{"formula": "MoO3-II", "sg": "P21/m", "case": "+4.5% biaxial strain in the (001) plane", "xc": "HSE06", "computed band gap [eV]": 3.80, "expt.": "unstrained MoO3 (Pnma): band gap = 2.8 eV (powder, diffuse reflectance)"}
{"formula": "orthorhombic copper germanium selenide", "xc": "HSE12s", "remark": "doubtful", "computed band gap [eV]": 0.31, "expt.": "band gap = 0.8 eV (thermal gap)"}
{"formula": "CaRu2SiGe", "sg": "I4mm, tetragonal", "xc": "PBEsol+DMFT", "computed band gap [eV]": 0.00}
{"formula": "Mg2LaCdP3", "sg": "P63/mmc, hexagonal", "xc": "HSE06", "computed band gap [eV]": 0.88}
{"formula": "Ru2Pt", "sg": "R32", "xc": "rMS-RPBEl", "computed band gap [eV]": 0.00}
{"formula": "SnPb4S2Te3", "sg": "Cm, monoclinic", "xc": "r2SCAN-L", "computed band gap [eV]": 0.83}
{"formula": "K4BaSnSe2Te2", "sg": "Pm", "xc": "HSE06", "computed band gap [eV]": 1.64}
{"formula": "Au2HgGeTeSSe2", "sg": "P1, triclinic", "case": "in the Ag2HgGeTeSSe2 lattice", "xc": "HSE06", "remark": "doubtful: this method may have relaxed the cell to another structure than the given one", "computed band gap [eV]": 1.44}